Calculated properties

VCdO<sub>3</sub> (I4/mcm) was studied in MACE-MPA-0 (machine-learned potential), where its volume equals 11 Å³ per atom. When VCdO3 (Pnma) is measured, the volume is 13.39 Å³/atom (diffraction).
NiY<sub>5</sub>Se<sub>4</sub> (I4/m) (+1.6% (001) biaxial strain) was studied in r2SCAN, where its strain normal to the (001) plane equals -0.520 %.